Simulation summary

crystal	space group	system	functional	remark	result	experiment
MnKN2	Pnma	-	r2SCAN meta-GGA	-	net magnetization 0.00 Bohr magnetons per atom	-
BiKTe2	R-3m	-	r2SCAN+rVV10	-	D_calc 5.75 g/cc; energy relative to competing phases -60 meV atom⁻¹; E_coh per atom 2.85 eV/atom	-
SrRa2P2	P-3m1	-	HSEsol	-	theoretical VBM–CBM gap 0.95 eV	-
TlSbF6	R-3m	-	HSE06 hybrid DFT	-	theoretical VBM–CBM gap 6.22 eV	-
HfMgN2	I4_1/amd	-	r2SCAN meta-GGA	-	formation energy from the elements -1.68 eV/atom	-
MoRb2F6	Cmc2_1	-	r2SCAN+U	the magnetic order is undecided	net magnetization 0.22 Bohr magnetons per atom	-
Sr3Sb2Te2S4	R-3m	-	r2SCAN+rVV10	-	formation energy from the elements -1.42 eV/atom	-
CoFeVO5	C2/c	-	r2SCAN+U	-	formation energy from the elements -1.88 eV/atom	-
double perovskite MoNiSr2O6	I4/m	-	r2SCAN+U	-	formation energy from the elements -2.49 eV/atom	formation enthalpy = -2418 kJ/mol (powder, 298.15 K, drop solution calorimetry)
Zn4CsP3	P4/mmm	-	HSE06 hybrid DFT	-	theoretical smallest direct band-gap energy Eg,dir 0.90 eV	-
MnRaO2	P4_12_12	-	r2SCAN+U	-	formation energy from the elements -2.25 eV/atom	-
GeH3Cl	Cmc2_1	-	r2SCAN+rVV10	-	theoretical VBM–CBM gap 5.09 eV	-
Y3LuH4	Fm-3m	-	r2SCAN meta-GGA	-	average volume per atom 16.7 A^3/atom	-
K3As7	R3	-	r2SCAN meta-GGA	-	average volume per atom 35.8 A^3/atom	-
CsSc(CO3)2	R-3m	-	r2SCAN meta-GGA	-	incompressibility 49 GPa	-
Au3Cd3Sn7	P3m1	-	r2SCAN meta-GGA	-	average volume per atom 27.9 A^3/atom	-
GaBeRh2Si	P3m1	-	the learned potential PET-MAD, at its own relaxed structure and not DFT's	-	MLFF-relaxed volume 13.88 A^3/atom; formation energy from geometry optimization with a machine learning interatomic potential alone -0.505 eV/atom; energy above hull after MLIP-only relaxation 199 meV atom⁻¹	-
MnRe	Pm-3m	-	r2SCAN meta-GGA	-	incompressibility 227 GPa	-
Cr3Se3Br2Cl	P31m	transition: Curie	r2SCAN+rVV10 fit to orders	-	Weiss temperature θ from a fit to spin-configuration energies 462 K; spin-wave bandwidth (total-energy mapping method) 119 meV	-
VOF3	Imm2	-	r2SCAN+D4, harmonic	-	r2SCAN frequency of the lowest optical mode at Γ (negative values denote imaginary frequencies) 66 cm^-1; r2SCAN wavenumber of the highest optical mode at Γ excluding the non-analytical term 1070 cm^-1; ω_min at cell-doubling q-points (r2SCAN, negative if imaginary) 41 cm^-1; r²SCAN minimum phonon frequency (negative if imaginary, otherwise set to 0) 0 cm^-1; max. phonon freq. (r2SCAN) 1136 cm^-1; avg. phonon freq. (DFT, r2SCAN) 358 cm^-1	-
VRbCl3	P6_3/mmc	-	DFT (PBE)	-	net magnetization 0.00 Bohr magnetons per atom	-
La2Co3O2Se4	P-4m2	-	r2SCAN meta-GGA	-	theoretical smallest direct band-gap energy Eg,dir 0.99 eV	-
CoNiBe2	Fm-3m	-	DFT (PBE)	-	formation energy from the elements -0.41 eV/atom	-
CsCl-type NiSi	-	-	r2SCAN meta-GGA	-	D_calc 6.57 g/cc; energy relative to competing phases 239 meV atom⁻¹; E_coh per atom 4.90 eV/atom; total DOS at the Fermi energy 0.21 per eV per atom	NiSi (B31 (MnP type), Pnma): density = 5.86 g/cm³